First-principles data

Formula	Symmetry	Case	Functional	Remark	Result	experimental value
BC2P	P222_1	-	DFT (PBE)	without LO-TO splitting	highest optical phonon frequency at Γ 1006 1/cm	-
CaCO3	Ama2	+2% biaxial strain in the (001) plane	DFT (PBE)	-	maximum first-shell bond length around calcium 2.469 Å; perpendicular strain ε_⊥ along the (001) normal -2.299 %	-
Ni7Co2Fe3	Pmmm	under biaxial strain of -3% in the (001) plane, other dimensions fixed	DFT (PBE)	-	mean nearest-neighbour (NN) spacing 2.434 Å; shortest Fe–X distance (X in the first shell) 2.427 Å; maximum first-shell bond length around iron 2.486 Å	-
ZrHf2S2Se4	Cm	-	r2SCAN+D3(BJ)	-	m_h* (harmonic average over directions) 0.306 m_0	-
InSc3N4	C2/m	-1% equibiaxial strain in (001)	SevenNet-0 (machine-learned potential)	-	mean atomic volume 11.6 A^3/atom	-
NbZrSrBaO6	F-43m	-	r2SCAN meta-GGA	-	mean atomic volume 14.0 A^3/atom	-
SnPb2S3	P-3m1	-	SevenNet-0 (machine-learned potential)	-	polycrystalline shear modulus in the Voigt-Reuss-Hill approximation 21.38 GPa; Hill-averaged Young's modulus 56.19 GPa; stiffness matrix element C11 78.64 GPa; stiffness matrix element C12 32.31 GPa; stiffness matrix element C13 41.45 GPa; stiffness matrix element C33 64.96 GPa	-
In2Na2GeS6	Cc	+2.25% strain applied along the [100] axis	PET-OMAD-S (machine-learned potential)	-	mean atomic volume 25.3 A^3/atom	unstrained In2Na2GeS6 (Cc): volume = 25.07 Å³/atom (293 K, diffraction)
TiNbMoSi6	P2	+1.2% biaxial strain in the (001) plane	WC	-	mean atomic volume 14.2 A^3/atom	-
SnAgCa2	Amm2	-2.4% strain along [001], no Poisson relaxation	DFT (PBEsol)	-	near-Fermi-level density of states (DOS, window half-width ≈ 0.2 eV) 0.503 states/eV per atom; σ (uniaxial, tension positive) -2.179 GPa	-
ZrPtS4	P2/m	-	PBE+D3(BJ)	-	enthalpy of formation -0.97 eV atom⁻¹	-
SrGeN2	P4/nmm	-	MACE-MPA-0 (machine-learned potential)	-	frequency of the lowest Γ-point optical mode (negative values denote imaginary frequencies) 97.14 1/cm	-
alpha-MgCl2	-	+1.2% equibiaxial strain in (0001)	PBE+D3(BJ)	-	perpendicular strain ε_⊥ along the (0001) normal -0.768 %	-
NbKO3	Pm-3m	-	r2SCAN+rVV10	-	polycrystalline shear modulus in the Voigt-Reuss-Hill approximation 127.6 GPa; Hill-averaged Young's modulus 315.7 GPa; stiffness matrix element C11 435.8 GPa; stiffness matrix element C12 82.26 GPa; stiffness matrix element C44 102.3 GPa	C11 = 255 GPa (cubic perovskite), C12 = 80 GPa (cubic perovskite), C44 = 90 GPa (cubic, high-temperature cubic phase)
WZrN2	P-6m2	-	DFT (PBE)	doubtful	average electron speed at the Fermi level 6.338 10⁵ m/s	-
In2AlP3	I-4m2	-	MACE-MPA-0 (machine-learned potential)	-	mean atomic volume 24.5 A^3/atom	-
CrWNb2N4	Fmm2	-	DFT (PBEsol)	-	mean atomic volume 9.9 A^3/atom	-
Sb2STe2	-	atomically thin sheet, -1.2% equibiaxial in-plane strain	r2SCAN meta-GGA	-	total energy per atom referenced to zero strain 1.465 meV per atom; mean in-plane 2D stress (positive = tensile) -0.594 N/m	-
Ga7InTe8	P3m1	-	PBE+D3(BJ)	-	enthalpy of formation -0.30 eV atom⁻¹	-
GaCuSSe	P-6m2	-	PBE+D3(BJ)	-	near-Fermi-level density of states (DOS, window half-width ≈ 0.2 eV) 0.173 states/eV per atom	-
Al2B3N5	Cm	-1.5% equibiaxial strain in (001)	DFT (PBE)	-	total energy per atom referenced to zero strain 7.364 meV per atom; mean in-plane normal stress in the tension-positive convention -8.185 GPa	-
Pb3ZrTi2O9	P4mm	+2.4% biaxial strain in the (100) plane	DFT (PBE)	-	unit-cell parameter c 14.47 Å; calculated density 7.079 g/cc; mean nearest-neighbour (NN) spacing 2.033 Å; shortest O–X distance (X in the first shell) 1.732 Å; maximum first-shell bond length around oxygen 2.109 Å; perpendicular strain ε_⊥ along the (100) normal -1.675 %	-
AlGa2N3	P-3m1	external pressure of 3 GPa	SevenNet-l3i5 (machine-learned potential)	without LO-TO splitting	highest optical phonon frequency at Γ 746 1/cm	-
AlGa2NP2	Imm2	external pressure of 20 GPa	DFT (PBE)	-	frequency of the lowest Γ-point optical mode (negative values denote imaginary frequencies) 62.17 1/cm	-